Simulation summary

We ran r2SCAN meta-GGA on TlInV2O8 (P-1) and found that its net moment is 0.00 μB per atom.
We ran DFT-LDA on ZnCu2SnO5 (P3m1) and found that its net moment is 0.02 μB per atom.
We ran PBE+U on EuAuSn2 (Cmcm) and found that its net moment is 0.00 μB per atom.
When Fe2NiB3 (Cmcm) is calculated with DFT (PBE), the net moment is 0.24 μB per atom.
We ran DFT (PBE) on NiRu (P4/mmm) (on the lattice of NiFe) and found that its net moment is 0.00 μB per atom.
When VFeP2S6 (C2) is calculated with DFT (PBEsol), the net moment is 0.10 μB per atom.
We ran rSCAN on L10 NiPt (P4/mmm) and found that its net moment is 0.64 μB per atom. Measurements on Ni0.5Pt0.5 (alloy, Fm-3m) find a saturation moment per atom of 0.22 μB (average moment per atom).
When Cs2MoNaF6 (Fm-3m) is calculated with DFT (PBEsol), the net moment is 0.30 μB per atom.
When Co2PtNi2 (R-3m) (+0.8% biaxial strain in the (0001) plane) is calculated with DFT (PBEsol), the net moment is 1.03 μB per atom.
We ran DFT (PBEsol) on Fe2Co2PdNi3 (Pmm2) and found that its net moment is 1.38 μB per atom.
When LiCrS2 (P-3m1) is calculated with rev-vdW-DF2, the net moment is 0.75 μB per atom.
When LiRh3Co2O8 (R3m) is calculated with PBE+U, the net moment is 0.14 μB per atom.
We ran DFT-LDA on SmY (P63/mmc) (remark: not the ground state) and found that its net moment is 3.42 μB per atom.
When spherocobaltite (cobalt(II) carbonate) (+1.5% uniaxial strain along [0001]) is calculated with HSE06 hybrid DFT, the net moment is 0.00 μB per atom.
We ran TPSS on MnTiO2Br2 (Pmm2) and found that its net moment is 0.83 μB per atom.
We ran PBE+rVV10L on double perovskite LiLa2RuO6 (-1.5% biaxial strain in the (010) plane) and found that its net moment is 0.30 μB per atom.